crystal, symmetry, system, observed, functional, remark, result
MnN₂Se₂, P-3m1, (0001) plane strained biaxially by +3%, -, HSE06, -, magnetic moment 0.6 μ_B/atom
GeSi₃Sr₂Zn₄, P-4m2, (001) plane strained biaxially by -1%, -, r²SCAN, -, strain along the (001) plane normal 0.476 %
MgRh₂CoC (magnesium rhodium cobalt carbide), P4/mmm, -, -, r²SCAN, -, B_0 198 GPa
Fe₅RhPt₂ intermetallic, I4/mmm, (001) plane strained biaxially by +2%, -, r²SCAN, -, computed electronic band gap 0.0 eV
Sr₃Sc₂O₇ (strontium scandium oxide), I4/mmm, -, -, SCAN+rVV10, -, ΔE_f -3.1 eV atom⁻¹
LaNiO3, R-3c, -1.5% biaxial strain in the (0001) plane, "unstrained LaNiO3 (R-3c): band gap = 0 eV (a metal, no gap)", HSE06, -, computed electronic band gap 0.0 eV
Ca₄SeSr₂Te₅, C2/m, -, -, PBEsol, doubtful, conduction-band effective mass 0.34 m0
Cs₄CdZnGe₂ (cesium cadmium zinc germanide), C2/m, (001) plane strained biaxially by -1.5%, -, r²SCAN, -, unit-cell edge length a 8.040 Å; cell parameter along the b axis 11.51 Å; cell parameter along the c axis 6.858 Å; mass density 4.472 g/cm³; mean distance to the closest neighbouring atom 3.148 Å; smallest first-neighbour distance of germanium 2.406 Å
Rh₄CuAl₃ intermetallic, Pmmm, under 1.5 GPa pressure, -, HSE12s, -, computed electronic band gap 0.0 eV
VNiSi (vanadium nickel silicide), P-62m, -, -, PBEsol+SOC, not the ground state, average DOS within approximately ±0.2 eV of the Fermi level 0.922 states/eV per atom; max. atomic spin moment m_s 0.739 μB; maximum absolute local orbital moment 0.011 μB
anatase O₂Ti, -, +2.25% [001]/[110] shear strain, "unstrained O2Ti (anatase, I41/amd): hole mass = 0.8 m_e (298 K)", r²SCAN, doubtful, m_h* (harmonic average over directions) 1.477 m0
BaTa₄C₆ (barium tantalum carbide), P4/mmm, -, -, PBEsol, -, volume per atom 15 Å³ per atom
Mn2Rh3Ge, P-3m1, -, -, PBEsol+DMFT, -, computed electronic band gap 0.0 eV
FeRh₃Al₂ intermetallic, P4/mmm, (001) plane strained biaxially by -1.6%, -, PBEsol, -, strain along the (001) plane normal 1.860 %
Zr₅PtFe₄ intermetallic, P4/mmm, alternating spin-up and spin-down (100) planes, -, PBEsol, -, volume per atom 16 Å³ per atom
MgV₂O₅ (magnesium vanadium oxide), Cmcm, uniaxial strain ∥ [001]: +2.4%, -, r²SCAN, -, magnetic moment 0.2 μ_B/atom
In4GaScAs6, Pmm2, -, -, vdW-DF, -, m_h* (harmonic average over directions) 0.247 m0
CsB3S5, P1, +3% uniaxial strain along [100], -, DD-r2SCANH, -, computed minimum direct band gap 4.607 eV
AsSc₂Se, Pmmn, -, -, PET-MAD-S 1.6 (machine-learned potential), -, lowest optical phonon frequency at Γ (imaginary shown as negative) 84.49 cm-1
BaBi₂ intermetallic, Cmcm, -, -, r²SCAN, -, mass density 8.125 g/cm³; mean distance to the closest neighbouring atom 3.377 Å; unit-cell edge length a 5.080 Å; cell parameter along the b axis 19.26 Å; cell parameter along the c axis 4.641 Å; minimum nearest-neighbour distance for Bi 3.091 Å
FeRhO₄ (iron rhodium oxide), Imm2, -, -, r²SCAN, doubtful, ΔE_f -1.1 eV atom⁻¹
InSe (indium selenide), C2/m, uniaxial strain ∥ [100]: -2%, "unstrained InSe (rhombohedral, R3m): smallest direct gap = 1.35 eV", r2SCAN+D3(BJ), doubtful: it relaxed to a cell whose proportions differ from the given one's by over 8%, computed minimum direct band gap 1.683 eV
Mn6ZnSn, P-6m2, on the lattice of Mn6ZnGe, -, BEEF-vdW, -, magnetic moment 0.8 μ_B/atom
La₆Co₂Pd intermetallic, P-31c, -, -, MACE-MPA-0 (machine-learned potential), -, volume per atom 33 Å³ per atom
LuInAl2O6, P4/mmm, on the lattice of LuBiAl2O6, -, TM, -, computed electronic band gap 0.0 eV
Ni₃Cu₅ intermetallic, P4mm, -, -, EAM (force field), -, elastic stiffness coefficient c44 92.86 GPa; ν_VRH 0.324; polycrystalline longitudinal sound velocity 5.102 km/s; transverse acoustic velocity v_T in polycrystalline form 2.603 km/s; Θ_D (elastic) 383.5 K
Ti2Co4GeAl, P4/mmm, -, -, PBEsol, -, magnetic moment 0.3 μ_B/atom
wurtzite InSb, -, uniaxial strain ∥ [0001]: -2.4%, unstrained InSb (F-43m): volume = 33.98 Å³/atom (diffraction), HSE06, -, volume per atom 35 Å³ per atom
CsRbHg4As2, Pmm2, -, -, SG4, -, ΔE_f -0.1 eV atom⁻¹
Cr₂NbVO₈ (chromium niobium vanadium oxide), Pmmm, cell parameters taken from Ti₂NbVO₈, -, PBEsol, -, average DOS within approximately ±0.4 eV of the Fermi level 0.384 states/eV per atom; spin polarisation near the Fermi level 91.16 %; max. atomic spin moment m_s 2.413 μB
ordered Ga₀.₆Al₀.₄As, I-4m2, (001) plane strained biaxially by -2%, "Ga0.6Al0.4As (alloy, F-43m): band gap = 1.92 eV (film, 296 K, band-edge photoluminescence peak energy, composition by AES)", HSE06, "doubtful: the k-mesh, or the interpolation on it, may be too coarse", computed electronic band gap 1.9 eV
Cu₂SiTe₄Zn, Ama2, -, -, PBE0, doubtful: it includes the strain energy of another functional's geometry, energy relative to the I-42m ordering 4.688 meV atom⁻¹